r2SCAN50 predicts that SC16 GaAs (space group Pa-3) has a calculated minimum vertical band gap of 2.052 eV. Experiment gives GaAs (zincblende, F-43m) a band gap of 1.42 eV (300 K, spectroscopic ellipsometry).

RS-DDH predicts that CsAuMgTe2 (space group Cmme) ((010) plane strained biaxially by +1.5%) has a calculated minimum vertical band gap of 3.708 eV.

PBE0+SOC predicts that Ga7Sb5As2 (space group R3m) (at 1 GPa) has a calculated minimum vertical band gap of 0.587 eV.

hybrid DFT (HSE06) predicts that SrPb2O2I2 (space group C2/m) (+1% biaxial strain in the (001) plane) has a calculated minimum vertical band gap of 3.445 eV.

LC-ωPBE+SOC predicts that monoclinic BaCO3 (space group P21/m) has a calculated minimum vertical band gap of 12.07 eV.

HSEsol predicts that In5SnSb3Te (space group P1) (uniaxially strained by -3.6% along [010]) (remark: doubtful: the gap is so narrow that the bands may be crossed or inverted) has a calculated minimum vertical band gap of 0.186 eV.

M08-SO predicts that ordered Zn0.5Hg0.5Te (space group P3m1) ((11-20) plane strained biaxially by +1.5%) has a calculated minimum vertical band gap of 1.982 eV.

M08-HX predicts that ordered Cd0.2Zn0.8Se0.8Te0.2 (space group R3m) ((11-20) plane strained biaxially by -1.6%) has a calculated minimum vertical band gap of 3.211 eV.

TM predicts that B2AsSb (space group R3m) ((0001) plane strained biaxially by +2.4%) has a calculated minimum vertical band gap of 1.094 eV.

GW (G₀W₀@r2SCAN) gives CuGa3As2Te2 (space group P-4m2) ((110) plane strained biaxially by +1%) a calculated minimum vertical band gap of 0.609 eV.

vdW-DF3-opt1 gives Hf2NbV5S12 (space group P1) a calculated minimum vertical band gap of 0.462 eV.

HSE03 gives HfPtS2Se2 (space group Cm) (lattice parameters set to TiPtS2Se2 values) a calculated minimum vertical band gap of 1.340 eV.

hybrid DFT (HSE06) predicts that ordered Cs0.75Rb0.25Br (space group Cmmm) (under uniaxial strain of +3% in the [001] direction, other dimensions fixed) has a calculated minimum vertical band gap of 5.348 eV.

DSH predicts that KLiSe (space group P-6m2) has a calculated minimum vertical band gap of 4.147 eV.

r2SCAN+D3(BJ)-ATM gives GeCu2O4 (space group Fddd) ((110) plane strained biaxially by -1%) a calculated minimum vertical band gap of 1.600 eV.

hybrid DFT (HSE06) gives ordered Cd0.5Hg0.5Se0.5Te0.5 (space group Pm) (uniaxially strained by -1.6% along [001]) a calculated minimum vertical band gap of 0.469 eV, a strain energy of 1.186 meV atom⁻¹ and a σ (uniaxial, tension positive) of -0.747 GPa.

PBEsol0 predicts that S (sulfur) (space group P3221) (+2.4% shear deformation between [1-100] and [11-20]) has a calculated minimum vertical band gap of 4.174 eV.

r2SCAN0 gives KCuS (space group P-6m2) a calculated minimum vertical band gap of 2.596 eV.

DFT (PBEsol) gives ordered AgTe0.5S1.5 (space group Cc) a calculated minimum vertical band gap of 0.901 eV.

HSEsol gives CaO2 (calcium peroxide) (space group Cmcm) a calculated minimum vertical band gap of 4.953 eV.

hybrid DFT (HSE06) gives Bi2SeO6 (space group Ccce) a calculated minimum vertical band gap of 3.564 eV.

DFT (LDA) predicts that AlP (aluminum phosphide) (space group P42/mnm) (uniaxially strained by +3% along [001]) has a calculated minimum vertical band gap of 1.252 eV. Experimentally, unstrained AlP (zincblende, F-43m) has a smallest direct gap of 3.63 eV (at zone centre, extrapolated to 0 K).

QSGW predicts that cubic BaZrO3 (space group Pm-3m) (+1% uniaxial strain along [001]) has a calculated minimum vertical band gap of 5.949 eV. Measurements on unstrained BaZrO3 (cubic perovskite, Pm-3m) find a smallest direct gap of 4.86 eV (UV-visible transmittance).

AM05 predicts that CaLi2SiSTe3 (space group Cm) has a calculated minimum vertical band gap of 0.897 eV.